Calculated properties

crystal & space group & method & remark & result & measured \\
\hline
TlCuI2 & I-4m2 & HSE06+D3 & - & magnetic moment per atom 0.00 Bohr magnetons per atom & - \\
4-fold vacancy in ZrO2 (Δμ(O) = −2 eV) & - & VASP (HSE06 single points, Freysoldt) & Fermi level 2 eV below the conduction edge & energy of formation 3.93 eV & - \\
rhombohedral LuNaO2 & R-3m, no. 166 & r2SCAN meta-GGA & - & electronic contribution to the dielectric constant from r2SCAN 3.42 & - \\
tetragonal Ge4La3Rh4 & I4/mmm, no. 139 & DFT (PBEsol) & - & volumetric mass density 8.53 g cm⁻³; density of states at the Fermi level 0.61 per eV per atom & Ge4La3Rh4 (U3Ni4Si4 type, Immm): density = 8.32 g/cm³ \\
chalcopyrite-type P2SiZn & - & r²SCAN+rVV10 & - & atomic volume 18.8 Å³/atom & - \\
orthorhombic BeLa4Ni (013) surface & Amm2, no. 38 & r2SCAN meta-GGA & - & surface energy per unit area 0.83 J/m² & - \\
scheelite-type O4RbTc & - & r2SCAN meta-GGA & - & atomic volume 18.7 Å³/atom & volume = 18.70 Å³/atom (diffraction) \\
orthorhombic F4HgPb & Fddd, no. 70 & HSE06 hybrid DFT & - & computed E_g 4.03 eV & - \\
WS2, doped with 10^19.6 cm⁻³ Nb, grown at 600 °C with anion share 0 & - & HSE06 defect energies with mass action & an upper limit & log₁₀ of the charge carried by compensating defects in e per cm³ 12 & - \\
LiAcTe2 & P3m1 & r²SCAN+rVV10 & - & formation energy per atom -1.57 eV per atom & - \\
tetragonal F4Ge3S4 & P-4, no. 81 & HSE06 hybrid DFT & - & computed E_g 3.99 eV & - \\
rhombohedral Br2GeY2 & R-3m, no. 166 & r²SCAN+rVV10 & - & energy barrier for interlayer sliding 1.21 meV/Å^2 & - \\
orthorhombic CaSi & Pnma, no. 62 & r2SCAN meta-GGA & - & formation energy per atom -0.60 eV per atom & CaSi (Cmcm): formation enthalpy = -99.2 kJ/mol (give or take 0.023, at 298 K, from vapour pressures by Knudsen effusion) \\
cadmium-doped GaSe with a dopant concentration of 10^17.23 cm⁻³, grown at 700 °C and anion share 1 & - & our DFT code (r²SCAN) & - & log10 of the p-type carrier density in 1/cm³ 16.91; acceptor ionization energy 0.124 eV; log₁₀ of the charge carried by compensating defects in e per cm³ 12.52; solute supersaturation Δμ -0.0129 eV & - \\
KLiS & P4/nmm & HSE06 hybrid DFT & - & computed E_g 4.17 eV & - \\
Ca impurity in 700-nm-thick Ga17In19N36 with a doping density of 1 × 10¹⁸ cm⁻³ & - & HSE06 multiphonon and radiative capture in SRH statistics & - & decimal logarithm of the non-radiative Shockley–Read–Hall lifetime -9.06 s & - \\